| Crystal | Space group | Case | Method | Calculated bandgap [eV] | lab value |
|---|---|---|---|---|---|
| Ga2AsP | Pca2_1 | (2+2) SL | HSE06 | 1.74 | Ga2AsP (alloy, F-43m): band gap = 2.0 eV (300 K) |